Computed values

Mg2ZrIr3(100) slab (Cmmm) | PBEsol | surface energy σ: 2.1 J m-2
Cs3Te2S (C2/m) | r2SCAN+rVV10 | modulus of rigidity (G): 4 GPa | Young's modulus of elasticity: 9 GPa
Mg3NF3 (Pm-3m) | r2SCAN | volume: 11 Å^3/atom; vs experiment: volume 10.71 Å³/atom (diffraction)
CaZn2(011) slab (Imma) | RPBE (remark: relaxed again to a volume 9% larger than its try's) | RPBE ΔE_ads(*C): 3.03 eV
Cu2CdGeTe4 (I-4) | r2SCAN+rVV10 | bulk modulus B: 54 GPa
Cd8Zn23PtTe32 (P-42m) | r2SCAN+rVV10 | net magnetization: 0.0 μ_B/atom
Zr8C4O3 (C2/m), interstitial nitrogen atom | PBEsol (remark: with one O atom pushed out of its site) | binding energy of a single interstitial N atom: 3.66 eV | V(host + one N atom) − V(host): 0.3 Å³
Sc3MnC3 (Cmcm) | r2SCAN | volume: 13 Å^3/atom
Cu3AsS4 (I-42m) | the study of doping limits (r2SCAN, against HSE06's band edges) | n-type doping limit (E_CBM − EF): 0.139 eV | p-type doping limit above the VBM: -1.17 eV
Li4Cu3Mn3Sn2O16 (C2/m), neutral oxygen monovacancy, oxygen-rich environment | r2SCAN | formation energy E_f: 1.6 eV
SrAl3Si (I4mm), (112) surface | r2SCAN | surface energy σ: 0.7 J m-2
Y3Fe2Ge7 (Cmmm) | r2SCAN | site magnetic moment (max.): 1.56 μ_B | saturation magnetization: 0.00 T | abs(P(EF)): 0.00 % | ferromagnetic stabilization energy relative to the lowest competing magnetic order: -18 meV per magnetic atom